chalcopyrite AgAlSe2 (space group I-42d); AFQMC on the volume (against r2SCAN); AFQMC volume correction: -1.1 %
chromium niobium oxide Cr2NbO6 (space group P4_2/mnm); r2SCAN meta-GGA; elongation ratio of the Wulff shape: 1.4; equilibrium morphology flatness: 1; Wulff-shape surface energy Σγ_hkl A_hkl/ΣA_hkl: 1.17 J m-2; E_f of a 5 nm nanoparticle: -2.424 eV per atom; sphericity of the equilibrium crystal shape: 0.92; area fraction of {001} facets in the Wulff shape: 0.0 %
hafnium titanium silicide HfTi3Si2 (space group Fmm2), (100) surface; r2SCAN meta-GGA; specific surface energy: 2.35 J m-2
copper chromium selenide Cu2CrSe4 (space group P-42m), orbitals: Cr Cu Se; r2SCAN+rVV10; layer exfoliation energy: 23.3 meV Å⁻²; Cr s contribution to the monolayer valence band maximum: 0.00 %; Cr d character at the valence band maximum of the free-standing monolayer: 0.00 %; Cu s contribution to the monolayer valence band maximum: 0.00 %; Cu d character at the valence band maximum of the free-standing monolayer: 27 %; Se s contribution to the monolayer valence band maximum: 0.00 %
magnesium cadmium selenide MgCdSe2 (space group P-4m2); a hybrid's calculation of manganese's light (HSE06 ΔSCF on r2SCAN+U's structure, scaled to measurement); Mn²⁺ emission energy: 2.171 eV
potassium sodium aluminum sulfide KNa3Al4S6 (space group C2/m), (10-1) surface; r2SCAN+rVV10; specific surface energy: 0.58 J m-2
Ti-Co-Zn compound Ti3Co4Zn (space group R-3m); r2SCAN meta-GGA; calculated VBM–CBM gap: 0.00 eV
strontium gold germanide Sr3Au4Ge4 (space group Immm); r2SCAN meta-GGA; cell volume per atom: 23.5 Å^3/atom
Ba2PbBi2 (space group Immm); r2SCAN+rVV10; volumetric mass density: 7.75 g/cc; energy relative to competing phases: 1 meV/atom; atomization energy per atom: 3.41 eV per atom; total density of states (TDOS) at E_F: 0.38 per eV per atom
magnesium vanadium oxide MgVO2 (space group I4_1/amd); r2SCAN+U; net magnetic moment μ: 0.00 μB per atom
CdAs2O6 (space group P-31m); HSE06 hybrid DFT; calculated VBM–CBM gap: 4.16 eV
pyrochlore Y2Ti2O7 (space group Fd-3m); SCAN; net magnetic moment μ: 0.00 μB per atom
Co-Ga-Al compound CoGaAl (space group Pnma); r2SCAN meta-GGA; heat of formation: -0.26 eV per atom
Ag-Al compound AgAl8 (space group I4/mmm), (301) surface; r2SCAN meta-GGA; specific surface energy: 0.87 J m-2
lanthanum nickel tin antimonide La2Ni4SnSb3 (space group P-4m2); the RPA on formation and cohesion (on r2SCAN's orbitals) (remark: from white Sn); compound formation energy from RPA total energies: -0.73 eV per atom
ZrSe3 (space group P21/m); r2SCAN+rVV10; net magnetic moment μ: 0.00 μB per atom
La3Zn2Sn2 (space group Immm); r2SCAN+rVV10; shear modulus of elasticity: 36 GPa; Young's modulus E: 90 GPa
thallium lead oxide Tl2PbO4 (space group Fd-3m); HSE06 hybrid DFT; calculated minimum direct band gap: 2.39 eV; calculated band gap with SOC: 2.17 eV; volumetric mass density: 9.79 g/cc; energy relative to competing phases: 34 meV/atom
Ca2MnTaO6 (space group P-1); r2SCAN meta-GGA; cell volume per atom: 11.7 Å^3/atom
Sc6CN2 (space group C2/m), interstitial F atom; r2SCAN meta-GGA; E_b of one added F atom: 5.67 eV; ΔV on adding one F atom: -1.4 Å^3; M_tot(host cell + one F atom) − M_tot(host cell): 0.00 μB
aluminum zirconium nitride AlZr4N3 (space group P6_3/mmc), (10-10) surface; r2SCAN meta-GGA; r2SCAN energy change on adsorption of H2O without dissociation: -0.83 eV
CuGeAs2 (space group I-42d); r2SCAN+rVV10; specific surface energy of the easiest face in its most favourable termination: 0.74 J m-2
Cr-Ru compound Cr2Ru (space group Fd-3m); r2SCAN meta-GGA; heat of formation: 0.22 eV per atom
Co-Pt compound Co3Pt7 (space group C2/m); r2SCAN+rVV10; cell volume per atom: 14.1 Å^3/atom
paramelaconite (Cu4O3); r2SCAN meta-GGA; calculated minimum direct band gap: 0.71 eV; vs lab value: Cu4O3 (paramelaconite, I41/amd): smallest direct gap 1.37 eV (film, 300 K, UV-Vis-NIR transmission and reflectance)
barium lanthanum silver fluoride Ba3La8AgF32 (space group P1); PBE0 (remark: the magnetic order is undecided); net magnetic moment μ: 0.02 μB per atom
tin oxide Sn2O3 (space group R-3); rev-vdW-DF2; heat of formation: -1.59 eV per atom
Sc-Mn-Ni compound Sc2MnNi3 (space group P6_3/mmc); r2SCAN meta-GGA; shear modulus of elasticity: 64 GPa; Young's modulus E: 166 GPa
manganese nickel platinum antimonide Mn2NiPtSb2 (space group R3m); r2SCAN meta-GGA; heat of formation: -0.48 eV per atom
Mg15PdSi8O32 (space group R-3m); r2SCAN0; heat of formation: -2.98 eV per atom
gadolinium vanadium oxide Gd3VO6 (space group Cmc2_1); HSE06 hybrid DFT; calculated minimum direct band gap: 3.04 eV
Zr3ON (space group R-3); r2SCAN meta-GGA; cell volume per atom: 14.4 Å^3/atom